Q: What does PET-OMat-S+D3(BJ) (machine-learned potential) give for Bi2Sb4Te9 (C2/m)?
A: The lowest optical phonon at the zone centre (negative if imaginary) is 31.15 cm⁻¹.

Q: What does optB88-vdW give for a two-dimensional (2D) nanosheet of antimony oxysulfide (C2/m, no. 12) (1 layer)?
A: The mean electron effective mass is 0.56 electron masses.

Q: What does SevenNet-l3i5 (machine-learned potential) give for Te incorporated on the S sublattice (Te_{S}) in S3SbTl3 (R3m, no. 160) (1 in 12)?
A: The substitution energy is 0.3 eV.

Q: What does PET-MAD-S 1.6 (machine-learned potential) give for the (100) surface of PdPb2Sn2 (P2/c) (18.1 Å film)?
A: The surface energy is 0.3 J/m².

Q: What does HSE06@PBE give for a (010)-oriented surface of AsGa4PSb2 (Cm, no. 8) (6.2 Å film)?
A: The calculated band gap is 0.6 eV.

Task: estimate the PBEsol+SOC result for ordered PtGe0.5Si0.5 (P2_1/m, no. 11).
Answer: density of states within about 0.4 eV of the Fermi level 0.271 states/eV per atom

Task: estimate the LDA result for a (010)-oriented surface of ordered Zr0.5Ti0.5Si2 (Pmmn, no. 59) (7.2 Å film) (remark: doubtful).
Answer: density of states within about 0.2 eV of the Fermi level 0.363 states/eV per atom

Q: What does PBEsol give for rutile titanium dioxide?
A: The lattice constant a is 4.594 Å, the lattice constant c is 2.940 Å, the density is 4.274 g/cm³, the mean distance to the nearest neighbour is 1.943 Å and the shortest distance between two atoms is 1.943 Å.
Experimentally, it has a = 4.594, c = 2.959 Å (rutile) and a density of 4.26 g/cm³ (rutile, white pigment).